Simulation summary

We ran DFT-PBE on Ba2SnTiO6 in Amm2 (on the lattice of Pb2SnTiO6) and found that its static k value is 22.
We ran MACE-MPA-0 (machine-learned potential) on Ni4CuAl5 in P-6m2 and found that its E_f is -0.4 eV/atom.
When SiGe in P63/mmc is calculated with PET-OMAD-S (machine-learned potential), the Hill shear modulus is 27.41 GPa, the VRH Young's modulus is 73.94 GPa, the relative energy E_rel (reference: P3m1 structure) is 258.1 meV per atom, the ν_VRH is 0.349, the longitudinal wave velocity of the polycrystalline aggregate is 4.982 km s⁻¹ and the transverse elastic wave velocity in the polycrystal is 2.401 km s⁻¹.
We ran DFT-PBEsol on SnAl2GeO6 in R3 and found that its E_f is -2.2 eV/atom.
When WMo3S7Se in P3m1 (+2% biaxial strain in the (0001) plane) is calculated with r²SCAN+rVV10, the strain energy is 12.62 meV per atom and the average in-plane normal stress (+ tensile, − compressive) is 5.333 GPa.
When TiWN2 in P-6m2 is calculated with DFT-PBEsol, the density of states N(E) averaged over approximately E_F ± 0.2 eV is 0.217 states/eV per atom and the mean Fermi velocity ⟨v_F⟩ is 2.427 10⁵ m/s.
When Ag3Ni in Pm-3m is calculated with WC, the mean Fermi velocity ⟨v_F⟩ is 5.119 10⁵ m/s.
We ran DFT-PBE on Pr2Fe7Hg4In12 in Cmmm and found that its E_f is 0.1 eV/atom.
We ran PBE+U on V4TlO8 in P1 and found that its cell volume per atom is 12 Å^3/atom.
We ran vdW-DF-cx on Mg2Mn3AlTe8 in R-3m and found that its density of states N(E) averaged over approximately E_F ± 0.4 eV is 0.434 states/eV per atom, its spin polarisation in the vicinity of the Fermi level is 34.05 % and its largest local magnetic moment (spin contribution) is 3.709 μ_B.
When CoSbO4 in I-4m2 (-1.6% (100) biaxial strain) is calculated with DFT-PBE, the lattice constant c is 9.191 Å, the mass density is 5.806 g/cc, the average nearest-neighbour interatomic distance is 1.925 Å, the shortest center-to-vertex distance in the Co coordination polyhedron is 1.882 Å, the maximum distance from Co to its first-shell neighbors is 1.997 Å and the lattice strain Δd/d_0 of the (100) planes is 0.741 %.
We ran DFT-PBEsol on wurtzite LiBr (uniaxial strain ε = -4.5% along [1-100]) and found that its static k value is 5. In the lab, unstrained LiBr (Fm-3m) shows a static permittivity of 13.25 (tabulated).
We ran DFT-PBE on delta-WN (+2% (0001) biaxial strain) (remark: without LO-TO splitting) and found that its highest Γ-point phonon frequency is 443 cm^-1.
When anti-Ruddlesden-Popper Sr4Sb2O in I4/mmm is calculated with DFT-PBEsol, the bulk elastic modulus is 45 GPa.
We ran DFT-PBEsol on a 2D sheet of GeS (ΔL/L_0 = +1.6% along the in-plane direction orthogonal to a shortest lattice vector, other dimensions clamped) and found that its hole effective mass m_h* harmonically averaged over directions is 0.214 m_e, its strain energy is 0.528 meV per atom and its uniaxial membrane stress (negative in compression) is 0.404 N/m.
When TiNbC2 in P4/mmm is calculated with PET-OMAD-S (machine-learned potential), the bulk elastic modulus is 256 GPa.